Calculated properties

compound, space group, expt., theory, E_form [eV atom⁻¹]
Cs₂FeGeSe₄, #5, -, DFT (r2SCAN), -0.90
GdRuBeB₃, #65, -, DFT (r2SCAN), -0.48
PbW₃O₉, #191, -, DFT (r2SCAN), -2.16
ordered Cd₀.₅Zn₀.₅Cl₂, #12, -, r2SCAN+rVV10, -1.40
Na₅SbS₄, #36, -, DFT (r2SCAN), -1.07
Ba₃InB₉O₁₈, #176, -, r2SCAN+rVV10, -2.80
SbAsF₈, #1, -, r2SCAN+D4, -2.36
CoTaTe, P4/nmm, -, r2SCAN+rVV10, 0.04
Li₄Ni₃Fe₄O₁₁, #8, -, r2SCAN+U, -1.73
SrNi₄RhSb₃, #38, -, DFT (r2SCAN), -0.40
Sr2Mn3Ti2O10, Imm2, -, DFT (r2SCAN), -2.81
NH₃S₂O₂, #8, -, r2SCAN+D4, -0.64
CoMn₂S₂Br₂, #115, -, r2SCAN+rVV10, -0.93
Ba₂ZrMoO₆, #131, -, r2SCAN+U, -3.15
BiThO₃F, #129, -, DFT (r2SCAN), -3.03
LiNiAlGe, #216, -, DFT (r2SCAN), -0.32
D022 HfGa3, I4/mmm, "formation enthalpy -169 kJ/mol (give or take 0.028, by direct synthesis calorimetry)", DFT (r2SCAN), -0.41
CoZrI₅F, #1, -, r2SCAN+U, -1.18
LuAlF6, R-3, -, r2SCAN0, -4.23
LuCoGaGe, #63, -, DFT (r2SCAN), -0.46
Na₂AgO₂, #71, -, DFT (r2SCAN), -0.98
Ba₃Cd₂O₃Se₂, #160, -, r2SCAN+rVV10, -2.06
Li₂HfMoO₄, #119, -, DFT (r2SCAN), -2.42
Sr4CuZnW2O12, P4/m, -, DFT (r2SCAN), -2.60